Computed values

## InSn2Bi (P4/mmm)
r2SCAN+rVV10 results
mean atomic volume: 27.7 Å³/atom

## Sc2Co4GaGe3 (P-4m2)
r2SCAN meta-GGA results
mean atomic volume: 14.6 Å³/atom

## BiSn4Te7 (P-3m1)
r2SCAN+rVV10 results
mean atomic volume: 32.4 Å³/atom

## Rb2YUTe4 (P2/m)
r2SCAN+rVV10 results
mean atomic volume: 38.0 Å³/atom

## BaTiTe3 (P6_3/mmc)
r2SCAN+rVV10 results
mean atomic volume: 31.8 Å³/atom

## Fe(H2PO4)3 (R-3c)
r2SCAN+U results
mean atomic volume: 12.2 Å³/atom

## Fe4Pd15Ag (P4/mmm)
r2SCAN meta-GGA results
mean atomic volume: 14.6 Å³/atom

## CaMg5 (P6/mmm)
r2SCAN meta-GGA results
mean atomic volume: 26.6 Å³/atom

## Eu5SiO4Cl6 (C2/c)
r2SCAN meta-GGA results
mean atomic volume: 21.0 Å³/atom
measured: volume 21.33 Å³/atom (diffraction)

## Sc2Ru3Al (P6_3/mmc)
r2SCAN meta-GGA results
mean atomic volume: 16.4 Å³/atom

## Rb2NaLiS2 (Ibam)
r2SCAN+rVV10 results
mean atomic volume: 25.2 Å³/atom

## Cs3BaMn2F9 (P-3m1)
r2SCAN+U results
mean atomic volume: 18.8 Å³/atom